* PtTe₂, freestanding sheet: DFT-PBEsol CBM depth below vacuum 4.00 eV
* SnGeSeTe (space group Pm, No. 6): DFT (LDA) formation enthalpy -0.21 eV/atom
* Al₂RhOs (space group Fm-3m, No. 225): r2SCAN+SOC computed E_gap 0.00 eV
* Al₂CuMg (space group Cmcm, No. 63): PET-OMat-S (machine-learned potential) volume 16.5 Å^3/atom; vs measured: volume 16.55 Å³/atom (diffraction)
* Mg2BeCd2Te5 (space group R3m), As substituting for Te (site 2 of 5), 6.67% As: HSE06+D3(BJ) (remark: doubtful) total spin magnetic moment of the cell 0.000 Bohr magnetons, highest spin moment of any atom 0.000 Bohr magnetons
* WHfS₂Se₂ (space group P3m1, No. 156), neutral Se vacancy (next to 3 W), periodic cell with 24 atoms: optB88-vdW average DOS within approximately ±0.4 eV of the Fermi level 0.296 states/eV per atom
* Co2FeAl (space group Fm-3m), (110) surface, 6.0 Å film: WC net magnetic moment μ 1.23 μB/atom
* MoNbZr₂N₄ (space group Pmm2, No. 25), neutral Nb vacancy, periodic cell with 32 atoms: DFT-PBE average DOS within approximately ±0.4 eV of the Fermi level 0.341 states/eV per atom
* RhHfGe (space group P-62m, No. 189): SCAN (remark: doubtful: it includes the strain energy of another functional's geometry) formation enthalpy -1.01 eV/atom
* Si₈Ge₃C₃Sn₂ (space group P3m1, No. 156): DFT (r2SCAN) computed E_gap 0.00 eV
* MgZnO2 (space group P3m1), neutral Cu interstitial, 36-atom cell: DFT-PBEsol largest displacement of a host atom 1.109 Å
* BiMn(11-20) (space group P6₃/mmc, No. 194), d_slab = 6.3 Å: DFT-PBEsol E_surf 0.95 J m-2
* NdKO₂(11-20) (space group R-3m, No. 166), d_slab = 7.2 Å: DFT-PBE E_surf 0.75 J m-2
* Ta6CN2 (space group P312), neutral N vacancy (site 2 of 2), 27-atom cell: DFT-PBEsol average DOS within approximately ±0.4 eV of the Fermi level 0.383 states/eV per atom
* GaBP₂ (space group R3m, No. 160), neutral Cu in an interstitial position, biaxially strained by +1.6% in the (0001) plane ({111} in cubic notation), cell of 28 atoms, elemental reference states: DFT (LDA) (remark: doubtful: it includes the strain energy of another functional's geometry) formation energy 1.55 eV
* ZrHf₃O₈ (space group P-42m, No. 111), Y substitutional on Zr, on 1 of 4 sublattice sites: DFT (LDA) (remark: doubtful) total spin magnetic moment of the cell 0.002 Bohr magnetons, highest spin moment of any atom 0.000 Bohr magnetons
* GaMnNi₂, thin (100)-oriented layer, film thickness ca. 8 Å, Miller indices {110} in the underlying tetragonal lattice, Re substitution at the outermost Mn positions: DFT (r2SCAN) average DOS within approximately ±0.2 eV of the Fermi level 0.674 states/eV per atom, spin polarization near the Fermi level -0.27 %, highest spin moment of any atom 3.579 Bohr magnetons
* Ge₆SiC₃ (space group Cm, No. 8): PET-OMat-S (machine-learned potential) K_0 113 GPa
* NiCuBaAs₂(100) (space group I-4m2, No. 119), d_slab = 8.4 Å: DFT-PBE E_vac − E_F 3.83 eV
* TaHfC₂ (space group P4/mmm, No. 123): DFT-PBEsol lowest optical phonon frequency at Γ (imaginary shown as negative) 162.5 cm-1
* NiTiSi₂(100) (space group Pmn2₁, No. 31), d_slab = 3.8 Å: DFT-PBEsol average DOS within approximately ±0.2 eV of the Fermi level 0.581 states/eV per atom
* V₂NiO₆ (space group C2/m, No. 12), freestanding sheet, N = 2 layers: DFT (LDA) IP 6.52 eV
* TiPtSe2Te2 (space group Cm), sheet, 1 layer: r2SCAN+D3(BJ) computed smallest valence-to-conduction band gap at the same k-point 0.809 eV
* BiInCs₂Br₄Cl₂ (space group I4/mmm, No. 139): DFT-PBE volume 41.2 Å^3/atom
* AlGaP2 (space group P-4m2): SevenNet-l3i5 (machine-learned potential) volume 20.8 Å^3/atom
* CsI (space group Fm-3m), neutral Cs-on-I antisite, 32-atom cell, Cs-rich: PBEsol+D3(BJ) (remark: doubtful: it includes the strain energy of another functional's geometry) formation energy 1.29 eV
* CsCl-type AuMg: DFT (LDA) volume 16.7 Å^3/atom; vs measured: volume 17.48 Å³/atom (diffraction)
* KRbCl₂(110) (space group P4/mmm, No. 123), d_slab = 9.8 Å: HSE06@PBE computed smallest valence-to-conduction band gap at the same k-point 5.984 eV
* SnSi₂ (space group I4/mmm, No. 139): DFT-PBEsol average DOS within approximately ±0.4 eV of the Fermi level 0.440 states/eV per atom
* AlGa₂P₃(010) (space group Imm2, No. 44), d_slab = 11.7 Å: DFT-PBE avg. NN distance r_NN 2.361 Å, slab thickness between the outermost nuclei 10.12 Å, smallest interatomic separation 2.342 Å
* TaZrSi₄(110) (space group F222, No. 22), d_slab = 4.3 Å: DFT-PBEsol avg. NN distance r_NN 2.531 Å, slab thickness between the outermost nuclei 2.369 Å, smallest interatomic separation 2.470 Å
* 24R-SiC: DFT-PBEsol lattice parameter a 3.079 Å, cell length c 60.40 Å; vs measured: a = 3.08, c = 68 Å (27R)